Simulation summary

trigonal BaSnSb2Te5 [P3m1] / HSE06+D3 / theoretical direct band gap: 0.62 eV / density: 6.46 g/cm^3 / energy above the lowest-energy combination of other phases: 74 meV atom⁻¹
LuNbN2 [P63/mmc] / DFT-HSE06 / theoretical direct band gap: 0.74 eV
NbNCl2 [Imm2] / DFT-HSE06 / theoretical direct band gap: 1.83 eV
CaMgCdBr6 [P312] / DFT-HSE06 / theoretical direct band gap: 4.61 eV
double perovskite Ba2CdWO6 [Fm-3m] / DFT-r2SCAN / theoretical direct band gap: 3.70 eV
cubic K2NbSbO6 [Fm-3m] / DFT-r2SCAN / theoretical direct band gap: 3.07 eV
orthorhombic Ba2ZnAs2 [Ibam] / DFT-HSE06 / theoretical direct band gap: 1.35 eV
orthorhombic bismuth orthotantalate [Pnna] / DFT-r2SCAN / theoretical direct band gap: 3.57 eV; vs lab value: BiTaO4 (P-1): band gap 2.77 eV (powder, UV-visible diffuse reflectance)